Simulation summary

r2SCAN+D3(BJ) gives NaGaSeTe (#160) a density of 4.092 g cm⁻³, an average distance from each atom to its closest neighbor of 2.731 angstrom, a lattice parameter a of 4.272 angstrom, a cell length c of 23.05 angstrom and a Na-site bond length averaged over the 4 nearest neighbours of 2.869 angstrom. r2SCAN+D3(BJ) gives ordered AlP₀.₇₅As₀.₂₅ (#8) a formation enthalpy of -0.69 eV per atom. r2SCAN meta-GGA predicts that manganese metatitanate (#161) has a largest local spin magnetic moment μ_spin of 4.431 Bohr magnetons. Experimentally, MnTiO3 (R3c) has an ordered moment of 3.9 μB (for Mn, at 2 K, by neutron diffraction). LDA (VWN) predicts that Zn₇Cu₃ (#5) (fixed Au₇Cu₃ cell) has a computed bandgap of 0.00 eV. r2SCAN+D3(BJ) predicts that W₂Mo₂S₇Se (#156) (at 2 GPa) has a volumetric strain of -3.565 %. PET-OMAD-S (machine-learned potential) predicts that cubic tungstia has a cell volume per atom of 13.8 A^3/atom. As measured, WO3 (P21/c) has a volume of 13.22 Å³/atom (diffraction). spline MEAM (force field) predicts that R8 Si (R-3) (+1% biaxial strain in the (0001) plane, other dimensions held) (remark: doubtful: this method may have relaxed the cell to another structure than the given one; without LO-TO splitting) has an ω_max(Γ) of 552 cm⁻¹. Experiment gives unstrained Si (Fd-3m) a highest zone-centre phonon of 520 cm⁻¹ (Raman scattering). DFT-LDA predicts that tungsten(VI) sulfide (#113) has a cell volume per atom of 24.6 A^3/atom. SCAN predicts that AuPdSn₂ (#156) has a mean density of states in a window of roughly ±0.4 eV centred on EF of 0.359 states/eV per atom. r2SCAN meta-GGA gives NaLiMg₂F₆ (#38) a distance from lithium to the furthest atom in its first coordination sphere of 1.970 angstrom. non-SCC DFTB (tight binding) gives silicon(IV) oxide (#74) ((100) in-plane biaxial strain of -0.8%) a lowest ω_opt(Γ) (< 0 if imaginary) of -93.52 cm⁻¹. r2SCAN meta-GGA predicts that NiSe (P42/mmc) (-1.5% uniaxial strain along [001]) (remark: doubtful: the average over energy may be far from the value at the Fermi level itself, and can even change the other way) has a mean density of states in a window of roughly ±0.2 eV centred on EF of 0.346 states/eV per atom. DFT (PBEsol) gives ScBiFe₂O₆ (#146) (ISPIN = 1) (remark: doubtful: it includes the strain energy of another functional's geometry) an energy relative to the ferromagnetically initialized state of 62.15 meV per Fe atom. PET-OMat-S (machine-learned potential) gives cubic indium digermanate ((001) in-plane biaxial strain of -2%) a strain energy of 11.21 meV/atom and an average in-plane normal stress (+ tensile, − compressive) of -8.440 GPa. PBE+U predicts that zircon lutetium vanadate has a cell volume per atom of 13.1 A^3/atom. In experiments on LuVO4 (I41/amd), the volume is 12.80 Å³/atom (298 K, diffraction). DFT (PBE) predicts that rock-salt ZnTe (Fm-3m) has a mean density of states in a window of roughly ±0.2 eV centred on EF of 0.510 states/eV per atom and a Fermi velocity averaged over the Fermi surface of 6.232 10⁵ m/s. RPBE gives Mg3Li2Au (P-3m1) (+0.75% biaxial strain in the (10-10) plane) a cell volume per atom of 19.2 A^3/atom. PET-MAD-S 1.6 (machine-learned potential) predicts that ordered Si₀.₅Ge₀.₅ (#38) ((100) in-plane biaxial strain of +2.4%) has a strain energy of 12.75 meV/atom and an average in-plane normal stress (+ tensile, − compressive) of 3.817 GPa. PET-MAD-S 1.6 (machine-learned potential) gives InGa₂Al₂P₅ (#160) a formation enthalpy of -0.56 eV per atom. DFT (PBE) predicts that Hf₂CSi (#59) has a cell volume per atom of 15.8 A^3/atom. DFT (PBE) gives CoNiSi₂As₂ (#160) a lattice parameter a of 4.081 angstrom, a cell length c of 18.54 angstrom, a density of 6.027 g cm⁻³ and an average distance from each atom to its closest neighbor of 2.386 angstrom. SevenNet-0 (machine-learned potential) predicts that Ba₃Ca₃GaBiO₂ (#115) has a cell volume per atom of 28.2 A^3/atom. SCAN predicts that RuSi₂ (#225) has a cell volume per atom of 14.8 A^3/atom. r2SCAN meta-GGA predicts that VW₃MoC₄N (#8) (+1.5% uniaxial strain parallel to [100]) has a lattice parameter a of 12.46 angstrom, a unit cell dimension b of 2.882 angstrom, a cell length c of 5.717 angstrom, a density of 12.36 g cm⁻³, an average distance from each atom to its closest neighbor of 2.162 angstrom and a d_min(Mo–first shell) of 2.168 angstrom.